First-principles data

Co₆Ge₂Si (space group No. 38)
functional: r²SCAN
remark: the magnetic order is undecided
net moment: 0.00 μB per atom

K₂TeSe₂ (space group No. 36)
functional: r²SCAN+rVV10
density: 3.86 g/cm³
energy above competing phases: -47 meV/atom
cohesive energy: 2.93 eV/atom

SnHgCu₂Te₂Se₂ (space group No. 5)
functional: r²SCAN
shear modulus: 21 GPa
Young's modulus: 56 GPa

Ni₂W (space group No. 71), (001) slab, no spin
functional: r²SCAN
surface energy: 2.95 J/m²

Al₆Fe₅ (space group No. 71)
functional: r²SCAN
volume: 13.2 Å³ per atom

ScAu2 (space group I4/mmm)
functional: r²SCAN
energy of formation: -0.87 eV per atom
experiment: formation enthalpy -250.2 kJ/mol (high-temperature direct synthesis calorimetry)

SnPt₆La₂ (space group No. 166), no spin
functional: r²SCAN
shear modulus: 45 GPa
Young's modulus: 123 GPa

Al₂GeTe (space group No. 33)
functional: r²SCAN
remark: no self-trapped carrier was found
hole self-trapping energy: 0.00 eV